DFT results

compound; space group; case; experiment; theory; remark; result
barium silicide; P6/mmm; -; BaSi2 (Pnma): longitudinal speed of sound = 4.1 km/s (measured sound velocity), Debye temperature = 260 K; PBE; -; "second-order elastic constant C33 89.47 GPa; second-order elastic constant C44 41.70 GPa; Poisson's ratio ν_H in the Hill approximation 0.322; longitudinal sound velocity v_l (polycrystalline) 4.184 km/s; speed of sound (shear waves, polycrystal) 2.143 km/s; Debye temperature (elastic) 242.4 K"
zinc metasilicate; Cm; -; -; MACE-MPA-0 (machine-learned potential); -; lowest Γ-point phonon frequency excluding acoustic modes (imaginary reported as negative) 69.27 cm-1
SrMgCuP2; P3m1; -; -; PBEsol; -; "theoretical density 3.851 g/cc; mean nearest-neighbour distance 2.578 Å; length of lattice vector a 4.062 Å; c-axis lattice parameter 7.164 Å; average P-site bond length (4 nearest neighbors) 2.480 Å"
monoclinic hafnium dioxide; -; (001) biaxial strain, ε = -1.5%; -; r2SCAN; doubtful; "harmonic mean of the directional hole effective masses 2.887 m_0; total energy per atom referenced to zero strain 7.487 meV/atom"
hexagonal-diamond germanium; -; under uniaxial strain of -1% in the [11-20] direction; unstrained Ge (Fd-3m): volume = 22.64 Å³/atom (298 K, diffraction); revPBE; -; atomic volume 24.4 Å3/atom
Ba3Ti2SnO9; Pmm2; +1.5% uniaxial strain along [010]; -; PBEsol; -; atomic volume 13.2 Å3/atom
wurtzite carborundum; -; starting from the wurtzite structure; SiC (phase not stated): formation enthalpy = -65.3 kJ/mol (298 K); r2SCAN; -; enthalpy of formation -0.36 eV/atom
CaMgAsI; Pmm2; +3% biaxial strain in (001), no Poisson relaxation; -; PBEsol; -; lowest Γ-point phonon frequency excluding acoustic modes (imaginary reported as negative) 47.04 cm-1
WMo5; P2/m; under uniaxial strain of -0.5% in the [100] direction; -; PBEsol; doubtful; total energy per atom referenced to zero strain 0.369 meV/atom
Ga2AlSb3; I-4m2; -; -; MACE-MPA-0 (machine-learned potential); -; atomic volume 29.8 Å3/atom
Cu4C2N3F3; P-62m; -; -; PET-MAD-S 1.6 (machine-learned potential); doubtful: it includes the strain energy of another functional's geometry; enthalpy of formation 0.26 eV/atom
WPI; -; ultrathin sheet, ε_biax = -1.5% in plane; -; PBE; without LO-TO splitting; highest phonon wavenumber at q = 0 (without LO–TO splitting) 303 cm-1
PtPdS4; -; sheet, -1.5% biaxial strain in its plane; -; rev-vdW-DF2; -; EA 4.98 eV
monoclinic ZrO2; P21/c; -; -; SCAN; -; CBM effective mass 1.46 m_0
RuPtO4; Cmmm; under uniaxial strain of +1% in the [010] direction; -; PBE; -; N(E) within ~0.2 eV of E_F 0.612 states/eV per atom
HfTi2N3; C2/m; (001) biaxial strain, ε = -3%; -; PBEsol; -; "length of lattice vector a 12.90 Å; lattice parameter b 2.966 Å; c-axis lattice parameter 6.196 Å; theoretical density 9.057 g/cc; mean nearest-neighbour distance 2.067 Å; shortest Ti–X distance (X in the first shell) 2.013 Å"
ordered Zr0.25Ti0.75O2; P-4m2; at a pressure of 4 GPa; -; GFN1-xTB (tight binding); -; CBM effective mass 1.12 m_0
SrBi2O4; -; ultrathin sheet, ε_biax = +0.75% in plane; -; PET-OMAD-S (machine-learned potential); -; "total energy per atom referenced to zero strain 0.393 meV/atom; avg. in-plane σ_2D (tension > 0) 0.449 N/m"
Na4Ti3V2O12; P-3; -; -; r2SCAN; -; total magnetic moment per atom 0.10 μB/atom
Ag2Cu3NiSn2; Pm; -; -; PBE; -; N(E) within ~0.2 eV of E_F 0.347 states/eV per atom
CsCl-type cobalt monoaluminide; -; at a pressure of 6 GPa; -; EAM (force field); without LO-TO splitting; highest phonon wavenumber at q = 0 (without LO–TO splitting) 317 cm-1
NbWS2Se2; -; ultrathin sheet; -; PBEsol; doubtful; E_vac − E_F 5.79 eV
rock-salt ScN; Fm-3m; at 20 GPa; ScN (Fm-3m) at ambient pressure: volume = 10.94 Å³/atom (diffraction); PET-OMAD-S (machine-learned potential); -; atomic volume 10.2 Å3/atom
Ge2Si; P3m1; (0001) biaxial strain, ε = +4.5%; -; GFN1-xTB (tight binding); -; "total energy per atom referenced to zero strain 38.88 meV/atom; mean in-plane stress σ_∥ (positive = tensile) 5.249 GPa"